DFT results

Task: estimate the mBEEF result for In<sub>3</sub>LaPd<sub>2</sub>RhY<sub>2</sub> (Amm2).
Answer: heat of formation -0.9 eV atom⁻¹

Q: What does M06-SX give for B1 yttrium monoselenide (ε_[001] = +1.6%, uniaxial)?
A: The theoretical bandgap is 0.0 eV.
Experiment gives unstrained YSe (Fm-3m) a band gap of 0 eV (a metal, no gap).

Task: estimate the MS-PBEl result for As<sub>4</sub>Zr<sub>3</sub> (I-43d) (-2.4% strain along the [001] axis, no transverse cell relaxation).
Answer: electronic DOS in a window of about ±0.4 eV centered on the Fermi energy 0.246 states/eV per atom

Q: What does DFT (PBEsol) give for HgCdS2 (R3m)?
A: The ρ is 6.223 g/cm³, the average nearest-neighbor distance is 2.534 angstrom, the a is 4.148 angstrom, the length of lattice vector c is 20.26 angstrom and the ⟨d⟩ from the Cd site to its 4 NNs is 2.530 angstrom.

Q: What does HSE06 hybrid DFT give for Hg<sub>3</sub>PbTe<sub>4</sub> (Amm2) (Amm2 ordering)?
A: The electronic DOS in a window of about ±0.4 eV centered on the Fermi energy is 0.170 states/eV per atom.

Q: What does DFT (PBEsol) give for LiNi<sub>3</sub> (Pmm2)?
A: The bulk modulus K is 150 GPa.

Q: What does HSE06 hybrid DFT give for InNi<sub>2</sub>PdSb (P3m1) (remark: without LO-TO splitting)?
A: The highest optical phonon frequency at Γ is 272 cm-1.

Q: What does WC give for Co<sub>3</sub>Hf<sub>2</sub>Mn (R-3m) (biaxially strained by -1.5% in the (0001) plane)?
A: The electronic DOS in a window of about ±0.2 eV centered on the Fermi energy is 1.140 states/eV per atom, the spin polarisation near the Fermi level is 5.47 % and the maximum atom-resolved spin moment is 1.643 Bohr magnetons.

Q: What does HSE06 hybrid DFT give for MgMnSe2 (P-4m2) (+2% biaxial strain in the (001) plane, other dimensions held) (remark: doubtful)?
A: The effective mass of electrons is 0.17 m_e.

Q: What does HSE06 hybrid DFT give for CdPt<sub>2</sub>W (P4/mmm)?
A: The heat of formation is -0.4 eV atom⁻¹.

Task: estimate the mBJ result for MgPbSn<sub>2</sub>Te<sub>4</sub> (Imma) (Imma ordering, 62% unlike pairs).
Answer: theoretical bandgap 0.0 eV

Q: What does DFT (PBEsol) give for Ge<sub>2</sub>HfNiRu<sub>2</sub> (P-4m2)?
A: The electronic DOS in a window of about ±0.2 eV centered on the Fermi energy is 0.405 states/eV per atom.

Task: estimate the DFT (PBEsol) result for strontium chloride (SrCl<sub>2</sub>) (P6<sub>3</sub>/mmc).
Answer: theoretical min. direct gap 3.570 eV
In the lab, SrCl2 (Fm-3m) shows a band gap of 7.5 eV (Cl K and L2).

Q: What does DFT (PBEsol) give for La<sub>3</sub>Pt<sub>4</sub>Sc (P4/mmm)?
A: The bulk modulus K is 106 GPa.

Q: What does HSE06 hybrid DFT give for Ir4Rh4Zn4Al3Ge (P-42m)?
A: The electronic DOS in a window of about ±0.4 eV centered on the Fermi energy is 0.188 states/eV per atom.

Q: What does mTASK give for Sc8Ge4S (R-3m) (at 5 GPa)?
A: The theoretical bandgap is 0.0 eV.